## SnFe3Ge2 [P6/mmm], -1.5% uniaxial strain along [11-20]
HISS results
net magnetic moment μ: 1.34 μB/atom

## Mn2N [P63/mmc], +1.2% biaxial strain in the (0001) plane
PBEsol+DMFT results
computed band-gap energy: 0.00 eV

## SrCaNBr [P6₃mc]
PET-MAD-S 1.6 (machine-learned potential) results
elastic modulus C44: 31.53 GPa
Poisson's ratio νH in the Hill approximation: 0.224
longitudinal wave speed cL in a polycrystal: 4.926 km s⁻¹
vt (polycrystal): 2.936 km s⁻¹
Debye temperature ΘD from the average sound velocity: 342.9 K

## TiPtSi [F4̄3m], +1% biaxial strain in the (001) plane, other dimensions held
PBEsol+DMFT results
highest long-lived on-site d-electron moment in the paramagnetic (PM) phase: 0.000 μ_B
maximum equal-time d-shell moment: 1.572 μ_B

## AcCuTeO₆ [P312]
SevenNet-l3i5+D3(BJ) (machine-learned potential) results
mean atomic volume: 13.5 Å^3/atom

## TeO3 [R-3c], -1.5% biaxial strain in the (11-20) plane
optB88-vdW results
mean atomic volume: 12.1 Å^3/atom
measured: unstrained TeO3 (R-3c): volume 11.27 Å³/atom (diffraction)

## SrCdO₂ [P3₁21], on the lattice of SrZnO2
DFT (r2SCAN) results
remark: without LO-TO splitting
maximum zone-center phonon frequency (no LO-TO splitting): 679 cm⁻¹

## Nb₂Ni [C2/m]
SG4 results
mean atomic volume: 15.1 Å^3/atom

## NiRu₃Co₄ [C222]
DFT-PBEsol results
net magnetic moment μ: 0.48 μB/atom

## CaAl₂Te₄ [Cccm]
evGW0@PBEsol results
computed band-gap energy: 2.41 eV

## NiAuAl₂ [R3m]
HSE12s+SOC results
computed band-gap energy: 0.00 eV

## LaAu₄In₂ [I4/mmm]
AM05 results
density of states within about 0.2 eV of the Fermi energy: 0.328 states/eV per atom

## VInAsF6 [P3], on the lattice of VInSbF6
PBEsol+DMFT results
highest long-lived on-site d-electron moment in the paramagnetic (PM) phase: 2.973 μ_B
maximum equal-time d-shell moment: 3.005 μ_B

## InNiBi [F4̄3m]
DFT (r2SCAN) results
remark: without LO-TO splitting
maximum zone-center phonon frequency (no LO-TO splitting): 141 cm⁻¹

## Ti3Sn [Pm-3m]
BEEF-vdW results
density of states within about 0.2 eV of the Fermi energy: 1.547 states/eV per atom
average Fermi velocity: 1.941 10⁵ m/s

## Cs₂RbRhF₆ [R3̄]
DFT-PBEsol results
crystallographic density Dx: 4.859 g cm⁻³
average nearest-neighbor distance: 2.276 Å
unit cell dimension a: 6.527 Å
lattice parameter c: 15.79 Å
mean nearest-neighbour (NN) distance of cesium for a coordination number of 6: 3.174 Å
mean nearest-neighbour (NN) distance of rubidium for a coordination number of 6: 2.623 Å

## LuYO4 [Cm]
r2SCAN0 results
computed band-gap energy: 6.94 eV

## ZrTiC [P-62m]
HSE12+SOC results
computed band-gap energy: 0.00 eV

## Cu₃AsTe₄ [I4̄2m]
PET-OMat-S (machine-learned potential) results
mean atomic volume: 27.2 Å^3/atom

## FeRuRh₁₀ [C2/m]
DFT-PBEsol results
remark: not the ground state
compression modulus: 284 GPa

## HfTiN₂O [I4mm], +1.6% biaxial strain in the (110) plane, other dimensions held
BLYP+U results
remark: without LO-TO splitting
maximum zone-center phonon frequency (no LO-TO splitting): 713 cm⁻¹

## ScGaN₂ [R3̄m], +2.4% uniaxial strain along [11-20]
DFT (r2SCAN) results
computed band-gap energy: 1.85 eV

## GaAl₃As₃Sb [P3m1]
GFN1-xTB (tight binding) results
remark: without LO-TO splitting
maximum zone-center phonon frequency (no LO-TO splitting): 394 cm⁻¹

## ScTiIr [P-62m]
DFT-PBEsol results
formation energy: -0.71 eV/atom

## Sc3NiGa3Ge2 [P-62m]
BEEF-vdW results
formation energy: -0.64 eV/atom

## Mg₃Pt₆CoNi₂ [C2/m]
GAM results
remark: doubtful: it relaxed to a cell whose proportions differ from the given one's by over 8%
mean atomic volume: 14.8 Å^3/atom

## SnSeTe [P6₃mc]
rVV10 results
remark: doubtful: it relaxed to a cell whose proportions differ from the given one's by over 8%
lowest ω_opt(Γ) (< 0 if imaginary): 14.72 cm⁻¹

## zinc orthosilicate [Pbam]
rigid-ion Morse (force field) results
modulus of rigidity (Hill average): 92.56 GPa
modulus of elasticity (Hill average): 240.8 GPa
Poisson's ratio νH in the Hill approximation: 0.301
longitudinal wave speed cL in a polycrystal: 7.509 km s⁻¹
vt (polycrystal): 4.007 km s⁻¹
Debye temperature ΘD from the average sound velocity: 636.7 K
measured: Zn2SiO4 (willemite, R-3): Debye temperature 815 K (298 K, calorimetric, effective value from heat capacity at room temperature)

## NiB [Cmcm], -4.5% uniaxial strain along [010]
hybrid DFT (HSE06) results
lowest ω_opt(Γ) (< 0 if imaginary): 217.1 cm⁻¹

## TaPt2 [Immm]
DFT (r2SCAN) results
formation energy: -0.80 eV/atom

## CsKAgF₅ [Pmmm]
DFT (LDA) results
compression modulus: 30 GPa

## Nb₃Mo₄ [R3̄m]
DFT-PBEsol results
formation energy: -0.12 eV/atom